Calculated properties

Crystal	Symmetry	System	Functional	Remark	Result	measured
La₄PoO₄Se	P4/mmm, No. 123	-	r2SCAN+rVV10	-	energy of formation -3.3 eV/atom	-
Cu₃I₂Cl	Imm2, No. 44	-	r2SCAN+D4	-	density-of-states mass of the electrons 0.22 mₑ; electrons' least distance to the next band, among the states near their edge 2.24 eV; electron mass in the lightest direction 0.22 mₑ; electron mass in the heaviest direction 0.24 mₑ; electrons' distance to the next band at their edge 2.42 eV; density-of-states mass of the holes 1.43 mₑ	-
mullite-type Bi₂Al₄O₉	-	temperature: 300, bands: hse06, carriers: holes, doping: 19	strained cells' stresses (r2SCAN)	-	longitudinal modulus, as AMSET was given it 229 GPa	-
Na2ZnGeSe4	I-4	-	the Wannier-Mott model (on r2SCAN's masses and permittivity)	-	radius of the exciton by the Wannier-Mott model 15.4 Å; binding energy of the exciton by the Wannier-Mott model 0.090 eV	-
LaBiO₂Te	I4mm, No. 107	-	HSE06 hybrid DFT	-	theoretical least direct gap 1.87 eV	-
Sr₂MgO₂Cl₂	I4/mmm, No. 139	carriers: both	PBEsol, with the gap widened to HSE06's	-	electronic permittivity with the gap widened to HSE06's 3.2; static permittivity with the gap widened to HSE06's 10.4	-
SrCa₆MgPd₂	Fm3̄m, No. 225	-	DFT (PBEsol)	-	net moment 0.0 μB/atom	-
K2NaInP2	Ibam	-	r2SCAN+rVV10	-	largest Brillouin figure n⁷p²/ρv 83.3 10⁻⁹ m² s/kg; change of the mean refractive index with pressure -7.71 10⁻³ per GPa; largest stress-optic coefficient 26.15 per TPa; largest acousto-optic figure of merit for longitudinal sound 20.15 10⁻¹⁵ s³/kg	-
LiBa(CO₃)F	P6̄, No. 174	-	r2SCAN meta-GGA	-	net moment 0.0 μB/atom	-
MgTi₂CN₂	P3̄m1, No. 164	-	PBEsol, at 300 K with vibrations	-	volume at 300 K with vibrations by PBEsol 9.89 Å³ per atom	-
Sc3AuBe3Si2	Cmcm	-	r2SCAN meta-GGA	-	volume 15 Å³/atom	-
CaZnGeO₄	I4̄, No. 82	-	r2SCAN meta-GGA	-	net moment 0.0 μB/atom	-
K₂AuBi	P6₃/mmc, No. 194	-	r2SCAN with spin-orbit coupling	-	inversion energy by r2SCAN (negative if inverted) -4.43 eV	-
Hg2AlPSe2	Imm2	-	r2SCAN with spin-orbit coupling	-	spin splitting at the valence edge in r2SCAN 3 meV; Rashba coefficient of the valence edge in r2SCAN 0.12 eV Å; share of the valence edge's spins on one axis in r2SCAN 75 %; overall share of the valence edge's spins on one axis in r2SCAN 75 %; spin splitting at the conduction edge in r2SCAN 5 meV	-
lanthanum monoiodide	Fm3̄m, No. 225	-	r2SCAN+rVV10	-	volume 33 Å³/atom	LaI (P63/mmc): volume = 32.46 Å³/atom (diffraction)
HgZn3Te4	I-42m	temperature: 300, bands: hse06, carriers: electrons, doping: 19	AMSET (r2SCAN's bands fitted to HSE06's, with spin-orbit coupling)	-	Seebeck coefficient with 10¹⁹ electrons per cm³ at 300 K by AMSET -76 μV/K	-
Li2ZnF4	C2/m	-	HSE06 hybrid DFT	-	theoretical band gap 7.5 eV	-
P2O3S2	Pnn2	-	r2SCAN+rVV10	-	volume 18 Å³/atom	P2O3S2 (I-4c2): volume = 20.20 Å³/atom (diffraction)
Zn₄In₃N₅F₂	I4̄m2, No. 119	-	the Wannier-Mott model (on r2SCAN's masses and permittivity)	-	radius of the exciton by the Wannier-Mott model 47.0 Å; binding energy of the exciton by the Wannier-Mott model 0.023 eV	-
RbLuF₄	Cmcm, No. 63	-	HSE06 hybrid DFT	-	theoretical least direct gap 8.25 eV	-
CaMg₂GaN₃	Cm, No. 8	-	r2SCAN meta-GGA	-	static permittivity 20	-
KAcS2	Fd-3m	-	r2SCAN+rVV10	-	density 4.49 g/cm³; energy above competing phases -75 meV/atom; cohesive energy 4.92 eV/atom	-
NbBe2B2	I4/mmm	compare: mixture	RPBE against the same mixture	-	energy in RPBE above the mixture of its competing phases 15 meV per atom	-
monoclinic tantalum(IV) telluride	C2/m, No. 12	-	optB86b-vdW	-	density 9.17 g/cm³; energy above competing phases -40 meV/atom; states at Fermi level 0.36 per eV per atom	density = 9.4 g/cm³
Cs₄Pb₃F₁₀	Pc, No. 7	-	r2SCAN meta-GGA	-	volume 23 Å³/atom	-
PbGe₄Se₅	R3m, No. 160	-	r2SCAN+rVV10	-	net moment 0.0 μB/atom	-
BaSrSi₄	P3̄m1, No. 164	NM calculation	r2SCAN meta-GGA	-	density 3.81 g/cm³; cohesive energy 4.17 eV/atom; states at Fermi level 0.212 per eV per atom	-
CsNiCrI₆	F4̄3m, No. 216	-	r2SCAN+rVV10	-	largest atomic moment 3.47 μB; magnetisation 0.18 T; size of the spin polarisation at Fermi level 1 %; lead of parallel spins over the best other order 27 meV per magnetic atom	-
NaTl-type LiZn	Fd-3m	-	r2SCAN meta-GGA	-	phonon-limited resistivity at 300 K along the best direction in r2SCAN 7.46 μΩ cm; ratio of the highest to the lowest resistivity by direction in r2SCAN 1; phonon-limited resistivity at 77 K by Ziman's formula 1.10 μΩ cm; rise of the phonon-limited resistivity with temperature at 300 K in r2SCAN 0.38 % per K; Drude lifetime of the electrons at 300 K in r2SCAN 10.1 fs; plasma energy in r2SCAN 8.08 eV	-
Rb₂AgRhF₆	Fm3̄m, No. 225	-	HSE06 hybrid DFT	-	theoretical least direct gap 3.86 eV	-
Ba2ZnI2Cl4	Fmm2	-	r2SCAN+rVV10	without LO-TO splitting	top optical phonon 363 cm-1	-
Re₄MnC₂	P3̄m1, No. 164	-	r2SCAN meta-GGA	-	energy of formation 0.1 eV/atom	-